Simulation summary

Q: What does r2SCAN give for CoP2 [P21/c]?
A: The lattice constant a is 5.519 Å, the unit cell dimension b is 5.523 Å, the cell length c is 5.586 Å and the β angle is 114.34 deg.
Measurements on CoP2 (P21/c) find a = 5.55, b = 5.54, c = 5.61 Å (powder, on the paper's own axes).

Q: What does revPBE+D3 give for diopside (CaMgSi₂O₆) [C2/c]?
A: The lattice constant a is 9.772 Å, the unit cell dimension b is 8.908 Å, the cell length c is 5.263 Å and the β angle is 105.64 deg.
Experimentally, it has a = 9.752, b = 8.926, c = 5.248 Å (powder XRD, on the paper's own axes).

Task: estimate the revPBE result for Cs₂ZnSn₃Se₈ [P2₁2₁2₁] (remark: it relaxed far from the starting structure).
Answer: lattice constant a 8.073 Å, unit cell dimension b 14.984 Å and cell length c 19.299 Å
In experiments on it, a = 7.815, b = 12.653, c = 18.375 Å (293 K, diffraction, on the paper's own axes).

Task: estimate the BLYP result for L12 YbIn₃.
Answer: lattice constant a 4.817 Å
Measurements on YbIn3 (Pm-3m) find a = 4.616 Å (ordered Cu3Au type).

Task: estimate the RPBE result for Bi₁₂SiO₂₀ [I23].
Answer: lattice constant a 10.454 Å
Measurements on it find a = 10.1 Å (cubic, single crystal).

Task: estimate the vdW-DF2 result for BaMnO₃ [P6₃mc].
Answer: lattice constant a 5.854 Å and cell length c 4.910 Å
As measured, BaMnO3 (P63mc) has a = 5.672 Å (α, BaNiO3 type, X-ray diffraction).

Task: estimate the PBEsol result for CsBa₂SnS₄Cl [P2₁/c].
Answer: lattice constant a 9.928 Å, unit cell dimension b 8.781 Å, cell length c 12.421 Å and β angle 90.91 deg

Q: What does optB88-vdW give for CsB₃O₅ [P2₁2₁2₁]?
A: The lattice constant a is 6.191 Å, the unit cell dimension b is 8.524 Å and the cell length c is 9.172 Å.
In experiments on CsB3O5 (P212121), a = 6.18, b = 8.48, c = 9.17 Å (diffraction, on the paper's own axes).

Task: estimate the PBEsol result for C40 VSi₂ [P6₄22].
Answer: lattice constant a 4.523 Å and cell length c 6.319 Å
Experiment gives it a = 4.56, c = 6.36 Å (C40).

Q: What does HSE06+D3 give for orthorhombic CaCl2 [Pnnm]?
A: The lattice constant a is 6.098 Å, the unit cell dimension b is 6.429 Å and the cell length c is 4.124 Å.
Experimentally, it has a = 6.24, c = 4.2 Å (on the paper's own axes).

Q: What does HSE06+D3 give for D03 Fe₃Al?
A: The lattice constant a is 5.807 Å.
Experimentally, it has a = 5.78 Å (face-centred cubic).

Task: estimate the SCAN result for La₃CuGeSe₇ [P6₃].
Answer: lattice constant a 10.739 Å and cell length c 6.184 Å
Experiment gives it a = 10.62 Å (hexagonal).

Q: What does r2SCAN+rVV10 give for AgNbO₃ [Pbcm]?
A: The lattice constant a is 5.546 Å, the unit cell dimension b is 5.609 Å and the cell length c is 15.547 Å.
Experiment gives AgNbO3 (Pbcm) a = 5.547, b = 5.604, c = 15.642 Å (polycrystal, 295 K, on the paper's own axes).

Q: What does revTPSS give for NiB [Cmcm]?
A: The lattice constant a is 2.883 Å, the unit cell dimension b is 7.326 Å and the cell length c is 2.961 Å.
In experiments on NiB (Cmcm), a = 2.925, b = 7.396, c = 2.966 Å (diffraction, on the paper's own axes).

Q: What does HSE06 give for OsGe₂ [C2/m]?
A: The lattice constant a is 8.988 Å, the unit cell dimension b is 3.082 Å, the cell length c is 7.690 Å and the β angle is 119.22 deg.

Q: What does LAK give for K₂ZnSn₂Se₆ [P4/ncc]?
A: The lattice constant a is 8.332 Å and the cell length c is 19.944 Å.
Measurements on it find a = 8.151, c = 19.57 Å (293 K, diffraction).

Task: estimate the AM05 result for alpha-Ge.
Answer: lattice constant a 5.680 Å
When it is measured, a = 5.657 Å (α, cF8, 298 K).

Q: What does PBEsol give for LiGaSe2 [Pna21]?
A: The lattice constant a is 6.845 Å, the unit cell dimension b is 8.241 Å and the cell length c is 6.549 Å.
As measured, it has a = 6.832, b = 8.237, c = 6.535 Å (diffraction, on the paper's own axes).

Task: estimate the BLYP result for Rb₂CuCl₄ [Cmce].
Answer: lattice constant a 15.950 Å, unit cell dimension b 7.577 Å and cell length c 7.577 Å
Experiment gives it a = 15.54 Å (295 K, neutron powder diffraction, on the paper's own axes).

Task: estimate the LAK result for bcc V.
Answer: lattice constant a 3.076 Å
When it is measured, a = 3.03 Å (bcc).

Q: What does B3LYP give for 413 MAX phase AlTi₄N₃?
A: The lattice constant a is 2.996 Å and the cell length c is 23.398 Å.
In the lab, AlTi4N3 (P63/mmc) shows a = 2.99, c = 23.37 Å.

Q: What does LDA give for Ce₇Ni₃ [P6₃mc] (remark: it relaxed far from the starting structure)?
A: The lattice constant a is 9.149 Å and the cell length c is 5.821 Å.

Q: What does AM05 give for CuHg(SeO₃)₂ [P2₁/c] (remark: it relaxed far from the starting structure)?
A: The lattice constant a is 7.613 Å, the unit cell dimension b is 12.679 Å, the cell length c is 7.866 Å and the β angle is 100.24 deg.

Q: What does SCAN give for rhombohedral Bi2Se3 [R-3m]?
A: The lattice constant a is 4.158 Å and the cell length c is 29.739 Å.
Experimentally, it has a = 4.127, c = 28.635 Å (rhombohedral, quintuple-layer structure, single crystal, hexagonal setting, X-ray diffraction).

Task: estimate the LAK result for InPS₄ [I4̄].
Answer: lattice constant a 5.763 Å and cell length c 9.219 Å
Measurements on InPS4 (I-4) find a = 5.59 Å (tetragonal).

Q: What does rev-vdW-DF2 give for Rb₃Ta₂AsS₁₁ [Cc]?
A: The lattice constant a is 14.498 Å, the unit cell dimension b is 12.816 Å, the cell length c is 9.588 Å and the β angle is 99.19 deg.

Task: estimate the MS2 result for PdGa [P2₁3].
Answer: lattice constant a 4.881 Å
Experiment gives PdGa (P213) a = 4.89 Å (powder X-ray diffraction).

Q: What does r2SCAN give for Nb5Si3 [I4/mcm]?
A: The lattice constant a is 6.582 Å and the cell length c is 11.873 Å.
In the lab, it shows a = 10.026, c = 5.071 Å (β, W5Si3 type).

Task: estimate the rev-vdW-DF2 result for Rb₂CuVS₄ [Fddd].
Answer: lattice constant a 5.422 Å, unit cell dimension b 13.236 Å and cell length c 23.216 Å
In the lab, it shows a = 5.448, b = 13.31, c = 23.431 Å (X-ray diffraction, on the paper's own axes).

Q: What does r2SCAN give for tetragonal CeC₂?
A: The lattice constant a is 3.812 Å and the cell length c is 6.394 Å.
In the lab, it shows a = 3.88, c = 6.49 Å (C11).

Task: estimate the HSE06 result for CdP₄ [P2₁/c].
Answer: lattice constant a 5.291 Å, unit cell dimension b 5.173 Å, cell length c 7.639 Å and β angle 99.23 deg
In experiments on it, a = 5.27, b = 5.19, c = 7.66 Å (X-ray diffraction, on the paper's own axes).

Task: estimate the vdW-DF2 result for KSi₂P₃ [C2/c].
Answer: lattice constant a 10.411 Å, unit cell dimension b 10.410 Å, cell length c 21.403 Å and β angle 96.98 deg